formula & space group & case & experimental value & theory & result \\
\hline
TlGaTeSe & P4/mbm & - & - & DFT-PBEsol & formation energy per atom -0.42 eV/atom \\
CdAlGaS4 & P2 & +1% uniaxial strain along [100] & - & SevenNet-0 (machine-learned potential) & cell volume per atom 23.6 Å3/atom \\
HfZrCl$_{8}$ & P$\bar{1}$, triclinic & - & - & PET-MAD-S 1.6+D3(BJ) (machine-learned potential) & cell volume per atom 27.3 Å3/atom \\
CsCl-type VFe & - & (001) plane strained biaxially by -1% & unstrained VFe (Pm-3m): volume = 12.32 Å³/atom (diffraction) & PET-OMat-S (machine-learned potential) & cell volume per atom 11.9 Å3/atom \\